DFT results

[r2SCAN0] CaIrO3 (space group Cmcm): ΔEf = -1.92 eV atom⁻¹
[vdW-DF-cx] F₂S₃SnSr₂ (space group Pnma, No. 62): ΔEf = -2.28 eV atom⁻¹
[revPBE] YAB (YAl3(BO3)4) (space group R32): single-crystal elastic constant C33 = 241 GPa, single-crystal elastic constant C44 = 63.7 GPa, single-crystal elastic constant C66 = 93.6 GPa; vs expt.: C33 = 270.9 GPa (295 K, ultrasonic pulse-echo), C44 = 74.9 GPa (295 K, ultrasonic pulse-echo)
[PBEsol+U] rock-salt SmTe (space group Fm-3m), 4f electrons in the valence: longitudinal wave velocity vl = 3.22 km/s, shear sound velocity = 1.91 km/s, Debye temp. = 188 K; vs expt.: Debye temperature = 151 K (NaCl type, 298 K, diffraction, X-ray Debye-Waller factors)
[PBEsol-1/2] CuHgO₆Se₂ (space group P2₁/c, No. 14), at the r2SCAN geometry: calculated Eg^dir = 1.24 eV
[HSE06+D3] spinel cadmium indium sulfide (remark: of the electrons alone, at long wavelengths): refractive index = 2.46, double refraction = 0.000; vs expt.: refractive index = 2.55
[r2SCAN0] rock-salt cesium hydride: lattice parameter along the a axis = 6.376 Å; vs expt.: a = 6.39 Å (powder, 300 K)
[PBE+D3] bixbyite-type thallium(III) oxide: lattice parameter along the a axis = 10.690 Å; vs expt.: a = 10.543 Å (diffraction)
[DFT (PBE)] Fe₂B₂O₅ (iron pyroborate) (space group P1̄, No. 2): lattice parameter along the a axis = 3.141 Å, unit-cell parameter b = 6.542 Å, lattice constant c = 8.948 Å, α = 103.12 degrees, beta = 88.62 degrees, interaxial angle gamma = 94.13 degrees; vs expt.: a = 3.231, b = 6.157, c = 9.355 Å (single crystal, single-crystal diffraction, on the paper's own axes)
[HSEsol] BiCsGeS₄ (space group P2₁/c, No. 14): calculated Eg^dir = 2.84 eV
[hybrid DFT (HSE06)] PrAs (space group Fm-3m) (remark: 4f levels left out): calculated band gap Eg = 0.00 eV
[DFT (r2SCAN)] Rb5Li6B11O22 (space group C2): ΔEf = -2.49 eV atom⁻¹
[G0W0@r2SCAN] monoclinic gallium oxide, at the r2SCAN geometry: calculated band gap Eg = 4.83 eV; vs expt.: band gap = 4.9 eV (bulk)
[rVV10] stibnite (antimony trisulfide): ΔEf = -0.31 eV atom⁻¹; vs expt.: formation enthalpy = -36 kcal/mol (298 K)
[optB86b-vdW] Ba₂CuO₆Te (space group C2/m, No. 12): mean atomic volume = 14.3 Å³/atom; vs expt.: Ba2CuO6Te (I4/m): volume = 13.50 Å³/atom (diffraction)
[MS2] CaTaO2N (space group Pmc21): mean atomic volume = 12.2 Å³/atom